{"compound": "KGaS2", "space_group": "I-42d", "method": "PBE", "density [g/cm³]": 2.73, "energy above competing phases [meV/atom]": 45, "cohesive energy [eV/atom]": 3.42}
{"compound": "LiCl·H2O", "space_group": "Cmcm", "method": "r²SCAN+D3", "formation energy [eV per atom]": -1.5, "lab value": "formation enthalpy = -712.5 kJ/mol for LiH2ClO, or -1.477 eV/atom (powder, 298.15 K, National Bureau of Standards evaluation of thermochemical measurements)"}
{"compound": "MgMnTe2", "space_group": "Pna21", "method": "r²SCAN+rVV10", "largest altermagnetic splitting [eV]": 0.07, "mean altermagnetic splitting [eV]": 0.007, "lead of the best altermagnetic order over the best other [meV per magnetic atom]": 12.1}
{"compound": "Cu1 Mn1 Na1 S2", "space_group": "P2/m, no. 10", "method": "PBE", "net magnetic moment [μB per atom]": 0.0}